First-principles data

compound  symmetry  case  theory  remark  mean atomic volume [Å³/atom]  lab value
MnLa$_{2}$CdO$_{6}$  R$\bar{3}$  -  r2SCAN  -  12.9  -
InKPo  P2$_{1}$/m  -  PET-MAD-S 1.6 (machine-learned potential)  -  38.8  -
CrRuIrGa  R3m  -  PBEsol  -  13.3  -
CaBaPH  P6$_{3}$mc  -  PBEsol  -  25.6  -
GaNi$_{2}$S$_{4}$  Fd$\bar{3}$m  -  LDA  -  15.6  -
InAlPt$_{4}$Hf$_{4}$Sb$_{2}$  I$\bar{4}$  -  HSE06  -  20.7  -
AuAgTa$_{6}$  Pm$\bar{3}$  -  SG4  -  17.4  -
Nb$_{6}$C$_{5}$N  P$\bar{3}$1m  -1% (0001) biaxial strain  r2SCAN  -  11.0  -
TaSi$_{3}$CGe$_{3}$  P3m1  -  SCAN+rVV10  -  18.4  -
AlMoNb$_{2}$  Fm$\bar{3}$m  -  PBEsol  -  16.4  -
W$_{2}$S$_{3}$Se  R3m  ordered R3m structure with 5% unlike-atom pairs  r²SCAN+D3(BJ)-ATM  -  18.8  -
Cs$_{3}$SO$_{4}$F  P$\bar{4}$3m  -  r²SCAN+rVV10  -  22.6  -
Rh$_{6}$MnTa  P4/mmm  -  PBEsol  -  13.8  -
SnGe3Pb6  I-4m2  -  PET-MAD-S 1.6 (machine-learned potential)  -  35.2  -
CSe$_{2}$  P4$_{2}$/mnm  initial structure: P41212  PET-OMat-S+D3(BJ) (machine-learned potential)  -  29.5  -
Sn$_{2}$Ag$_{3}$Ni$_{3}$  P4mm  -1.2% (001) biaxial strain  PBEsol  -  15.2  -
BiRbSTe  R3m  -  LDA  -  31.8  -
Zr$_{3}$GeO$_{8}$  I$\bar{4}$2m  -0.8% strain applied along the [001] axis  HSE06  -  10.9  unstrained Zr3GeO8 (I-42m): volume = 10.91 Å³/atom (diffraction)
CuLuO$_{2}$  R$\bar{3}$m  -  SevenNet-l3i5 (machine-learned potential)  -  14.5  -
BiSn$_{3}$Ni$_{4}$Ba$_{2}$  P$\bar{4}$m2  -  PET-OMat-S (machine-learned potential)  -  23.0  -
Ta$_{2}$W$_{2}$C$_{3}$  C2/m  -  r2SCAN  -  11.7  -
Cu$_{2}$LiF$_{6}$  P321  -  r2SCAN  -  10.3  -
Co$_{3}$Ti$_{4}$Nb$_{2}$  P$\bar{3}$m1  -  PBEsol  -  13.9  -
C$_{2}$ZnN$_{2}$  I$\bar{4}$2d  at p = 8 GPa  HSE06+D3  -  13.6  -
V3Mn2ReCo3Pt3  P-1  -1.5% biaxial strain in the (100) plane  PBEsol  doubtful  12.2  -
wurtzite HgSe  P63mc  -  r2SCAN  -  29.6  HgSe (F-43m): volume = 27.98 Å³/atom (diffraction)
FeMn$_{4}$Ta$_{5}$  P4/mmm  -  PBEsol  -  13.8  -
Y3Ni4As4  Immm  -  r²SCAN+rVV10  -  16.9  -
NiPtRhFe  Pmmm  -  PBEsol  -  12.9  -
Hg$_{5}$Mg$_{3}$S$_{8}$  R3m  at p = 3 GPa  r2SCAN  -  23.6  -
Ge$_{2}$PbSe$_{2}$Te$_{2}$  C2/m  -  rev-vdW-DF2  -  29.7  -
Zn$_{3}$MnSr  Pm$\bar{3}$m  -  PBEsol  not the ground state  21.2  -